Within r2SCAN meta-GGA, tetragonal NiCo₂Ir (#139) (remark: doubtful: a missing or small moment may come from starting with too little spin, or none) is found to have a DOS near EF (about ±0.2 eV) of 1.347 states/eV per atom and an avg. Fermi velocity vF of 2.885 10⁵ m/s.
AgPbTeF (P4/nmm) was studied in SevenNet-l3i5 (machine-learned potential), where its atomic volume equals 23.6 A^3/atom.
rhombohedral URbF₆ (#148) was studied in DFT (PBEsol), where its density ρ equals 5.047 g/cm3, its mean nearest-neighbour distance equals 2.185 Å, its lattice parameter a equals 7.839 Å, its c equals 8.114 Å and its mean distance d_avg of the 12 nearest atoms from the Rb site equals 3.114 Å.
triclinic C₄H₁₂I₄N₂ (#2) (external pressure of 1.5 GPa) was studied in HSE06 hybrid DFT, where its lowest q = 0 optical phonon frequency ν_opt (minus sign if imaginary) equals 43.22 1/cm.
trigonal TiMo₂Se₃Te₃ (#156) (in the unit cell of Zr₂TiSe₃Te₃) was studied in r2SCAN+rVV10, where its mean nearest-neighbour distance equals 2.697 Å and its mean distance d_avg of the 6 nearest atoms from the Mo site equals 2.671 Å.
rhombohedral zinc diphosphide (ZnP₂) (#160) (+0.5% biaxial strain parallel to (11-20)) was studied in r2SCAN meta-GGA, where its c equals 14.99 Å, its density ρ equals 4.412 g/cm3, its mean nearest-neighbour distance equals 2.427 Å, its d_min(Zn–first shell) equals 2.607 Å, its maximum distance from Zn to its first-shell neighbors equals 2.698 Å and its lattice strain perpendicular to the (11-20) planes equals -0.373 %. As measured, unstrained ZnP2 (phase not stated) has a density of 3.51 g/cm³.
Within DFT (PBEsol), orthorhombic Si₃GeC₂ (#36) is found to have an electron effective mass m* of 0.30 m_e.
orthorhombic NiSrGe₂ (#63) (+1.2% biaxial strain parallel to (010)) was studied in r2SCAN meta-GGA, where its DOS near EF (about ±0.2 eV) equals 0.508 states/eV per atom, its E(ε) − E(0) equals 1.858 meV atom⁻¹ and its average in-plane normal stress (+ tensile, − compressive) equals 1.323 GPa.
Within r2SCAN+D3(BJ), orthorhombic PN₂F₅ (#71) (remark: doubtful: two programs disagree under rev-vdW-DF2) is found to have a formation energy from the elements of -1.98 eV atom⁻¹.
Within PET-OMAD-S+D3(BJ) (machine-learned potential), C2H8N2 (P21/c) (at 3 GPa) is found to have an atomic volume of 5.6 A^3/atom. Measurements on C2H8N2 (P21/c) at ambient pressure find a volume of 7.62 Å³/atom (296 K, diffraction).
RuAsSe (P21) (+2% biaxial strain in the (001) plane) was studied in PET-OMAD-S (machine-learned potential), where its atomic volume equals 17.9 A^3/atom.
trigonal MoRu₃N₂ (#156) was studied in HSE06 hybrid DFT, where its atomic volume equals 11.0 A^3/atom.
trigonal Al₃GaN₂P₂ (#156) (-1.5% biaxial strain parallel to (11-20)) was studied in r2SCAN meta-GGA, where its E(ε) − E(0) equals 5.436 meV atom⁻¹ and its average in-plane normal stress (+ tensile, − compressive) equals -3.791 GPa.
orthorhombic PdZr₂Si₂ (#71) was studied in DFT (PBEsol), where its formation energy from the elements equals -1.02 eV atom⁻¹.
monoclinic AgCuPO₃ (#7) was studied in r2SCAN meta-GGA, where its atomic volume equals 14.9 A^3/atom.
orthorhombic Cd₃STe₂ (#44) (-2% biaxial strain parallel to (001)) was studied in SOGGA (remark: doubtful), where its harmonic mean of the directional hole effective masses equals 0.146 m_e.
rhombohedral In₄GaP₂As₃ (#160) was studied in r2SCAN meta-GGA, where its density ρ equals 5.165 g/cm3, its mean nearest-neighbour distance equals 2.537 Å, its lattice parameter a equals 4.199 Å, its c equals 51.52 Å and its mean distance d_avg of the 4 nearest atoms from the In site equals 2.593 Å.
Within vdW-DF2, triclinic C₄H₁₂Cl₆O₄Ta₂ (#2) is found to have an atomic volume of 14.1 A^3/atom.
Within r2SCAN meta-GGA, rhombohedral VAlMg₂O₆ (#146) is found to have a calculated minimum direct energy gap of 2.369 eV.
Within HSE06+D3, monoclinic C₁₂H₆N₂O₂S (#14) (external pressure of 4 GPa) is found to have an atomic volume of 9.2 A^3/atom. Experimentally, C12H6N2O2S (P21/c) at ambient pressure has a volume of 10.99 Å³/atom (120 K, diffraction).
hexagonal NiRu₃ (#194) (external pressure of 8 GPa) was studied in TASK, where its DOS near EF (about ±0.2 eV) equals 1.113 states/eV per atom.
Within PBEsol+SOC, tetragonal CuAg (#123) is found to have a DOS near EF (about ±0.2 eV) of 0.288 states/eV per atom.
Within r2SCAN+D3(BJ), carbon dioxide-III is found to have an E − E(Pa-3) of 8.32 meV atom⁻¹.
Within DFT-LDA, orthorhombic selenium monoxide (SeO) (#40) is found to have an electron effective mass m* of 0.27 m_e.
Cd3HgS3Se (P4/mmm) was studied in r2SCAN meta-GGA, where its formation energy from the elements equals -0.52 eV atom⁻¹.
Within r2SCAN meta-GGA, YScGaN3 (Imm2) (at 2.5 GPa) is found to have a harmonic mean of the directional hole effective masses of 0.502 m_e.
Within HSE06 hybrid DFT, Ba2CoPtN (P4/mmm) is found to have an atomic volume of 23.3 A^3/atom.
Within DFT-LDA, trigonal ZrCaSeO₆ (#149) (in the unit cell of CaZrTeO₆) is found to have a calculated bandgap energy of 1.50 eV.
monoclinic Ni₃Pd₃Fe₂ (#6) was studied in PET-OMat-S (machine-learned potential) (remark: without LO-TO splitting), where its top zone-centre optical mode equals 274 1/cm.
Within HSEsol, rhombohedral GaIn₇P₅Sb₃ (#160) (-0.75% biaxial strain parallel to (0001)) is found to have an atomic volume of 27.2 A^3/atom.
Within rev-vdW-DF2, monoclinic MoTiSe₄ (#10) is found to have a formation energy from the elements of -0.78 eV atom⁻¹.
Within HSE06+BSE, cubic helium (He) (#229) (external pressure of 2 GPa) is found to have a ground-state direct-exciton binding energy of 5.460 eV, a photon energy of the first optically allowed exciton resonance of 16.38 eV and a BSE refractive index at 589 nm of 1.184.